First-principles data

[DFT-r2SCAN] Cs2YLuS4 (space group P-3m1, No. 164), on the lattice of Cs2LaLuS4: static dielectric constant = 12.9
[DFT-PBEsol] AuGaS2 (space group P42/m), on the lattice of AuAlS2: static dielectric constant = 6.7
[r2SCAN+D3(BJ)-ATM] FrScSe2 (space group R-3m, No. 166): static dielectric constant = 14.4
[r2SCAN+D3(BJ)-ATM] Cs2MgI2Cl2 (space group I4/mmm, No. 139), -0.75% uniaxial strain along [100]: static dielectric constant = 9.7
[DFT (LDA)] RbMgSb (space group P4/nmm, No. 129) (remark: doubtful): static dielectric constant = 12.1
[DFT-PBEsol] Rb3AsO4 (space group P6_3, No. 173): static dielectric constant = 5.2
[DFT-r2SCAN] Cd2Zn2Se3Te (space group C2) (remark: doubtful): static dielectric constant = 10.3
[DFT-r2SCAN] Be2Zn2TeS3 (space group Cm): static dielectric constant = 8.8
[DFT-r2SCAN] ZnWO4 (space group P2/c, No. 13), +2.4% uniaxial strain along [001]: static dielectric constant = 19.1; vs lab value: unstrained ZnWO4 (P2/c): static permittivity = 15 (microwave permittivity)
[r2SCAN+D3(BJ)] K4SeSO6 (space group P3m1, No. 156), -2% biaxial strain in the (0001) plane: static dielectric constant = 6.9
[r2SCAN+D3(BJ)-ATM] SrIn2S4 (space group I422, No. 97): static dielectric constant = 11.2
[r2SCAN+D3(BJ)-ATM] Ca2ThS4 (space group Cmmm, No. 65), -3% uniaxial strain along [001]: static dielectric constant = 10.7